First-principles data

vdW-DF2 gives scheelite-type BaWO4 [I41/a] (remark: without LO-TO splitting) a top optical phonon of 876 cm⁻¹. Experiment gives it a highest zone-centre phonon of 926 cm⁻¹ (scheelite, single crystal, 300 K, Raman scattering).